First-principles data

CuMo5 (space group C2/m) by DFT (PBEsol) (remark: without LO-TO splitting) => maximum zone-center phonon frequency (no LO-TO splitting) 250 cm-1
ordered Cd0.2Mg0.8Se0.2Te0.8 (space group Imm2) by SevenNet-l3i5 (machine-learned potential) (remark: without LO-TO splitting) => maximum zone-center phonon frequency (no LO-TO splitting) 253 cm-1
Zn2GeO4 (space group R-3), -3% uniaxial strain along [0001], other dimensions held by DFT (PBEsol) (remark: without LO-TO splitting) => maximum zone-center phonon frequency (no LO-TO splitting) 794 cm-1; vs measured: unstrained Zn2GeO4 (R-3): highest zone-centre phonon 802 cm⁻¹ (micro-Raman)
TiW2Mo3Co7 (space group R3m) by PET-OMat-S (machine-learned potential) (remark: without LO-TO splitting) => maximum zone-center phonon frequency (no LO-TO splitting) 372 cm-1